Computed values

1. NbTa2O6 (P-3m1), +2.4% biaxial strain in the (0001) plane: CHGNet 0.3.0 (machine-learned potential) (remark: without LO-TO splitting) top zone-centre optical mode 580 cm-1
2. SnGeHfSiO₈ (Imm2, orthorhombic): SevenNet-l3i5 (machine-learned potential) (remark: without LO-TO splitting) top zone-centre optical mode 803 cm-1
3. InP (indium phosphide): GFN1-xTB (tight binding) (remark: without LO-TO splitting) top zone-centre optical mode 333 cm-1; vs experiment: highest zone-centre phonon 304 cm⁻¹ (at room temperature, by Raman scattering, on a single crystal)
4. L12 InAg₃, +0.8% biaxial strain in the (111) plane: PET-OMAD-S (machine-learned potential) (remark: without LO-TO splitting) top zone-centre optical mode 156 cm-1
5. WZ aluminum arsenide, +1% biaxial strain in the (0001) plane: revPBE+D3(BJ) (remark: without LO-TO splitting) top zone-centre optical mode 372 cm-1; vs experiment: unstrained AlAs (zinc blende, F-43m): highest zone-centre phonon 363 cm⁻¹ (Raman)
6. GaSe (gallium selenide), two-dimensional (2D) nanosheet, on the lattice of GaS: PBEsol (remark: without LO-TO splitting) top zone-centre optical mode 330 cm-1
7. rock-salt RbF (Fm-3m): PBE (remark: without LO-TO splitting) top zone-centre optical mode 134 cm-1; vs experiment: highest zone-centre phonon 156 cm⁻¹ (far-infrared reflection)
8. rock-salt barium sulfide, +2% uniaxial strain along [110]: r2SCAN (remark: without LO-TO splitting) top zone-centre optical mode 152 cm-1; vs experiment: unstrained BaS (Fm-3m): highest zone-centre phonon 150 cm⁻¹ (infrared reflection TO mode)
9. Zr₂GeSiO₈ (Cmm2, orthorhombic): PBEsol (remark: without LO-TO splitting) top zone-centre optical mode 824 cm-1
10. t-tellurium, -0.75% biaxial strain in the (10-10) plane: PET-OMAD-S (machine-learned potential) (remark: without LO-TO splitting) top zone-centre optical mode 124 cm-1; vs experiment: unstrained Te (trigonal, P3121): highest zone-centre phonon 140 cm⁻¹ (300 K, Raman scattering)
11. Sn₃Ge₃Si₂ (P3m1, trigonal): GFN1-xTB (tight binding) (remark: without LO-TO splitting) top zone-centre optical mode 308 cm-1
12. Zn₂CdS₂Te (P3m1, trigonal): Stillinger-Weber (force field) (remark: without LO-TO splitting) top zone-centre optical mode 442 cm-1